CaAl2B2O7 (R-3c): theory against experiment

### Lattice constant a
| source | value | notes |
|---|---|---|
| experiment | 4.81 Å | single crystal, single-crystal X-ray diffraction |
| r2SCAN | 4.829 Å | calculated |

### Lattice constant c
| source | value | notes |
|---|---|---|
| experiment | 46.633 Å | single crystal, single-crystal X-ray diffraction |
| r2SCAN | 46.67 Å | calculated |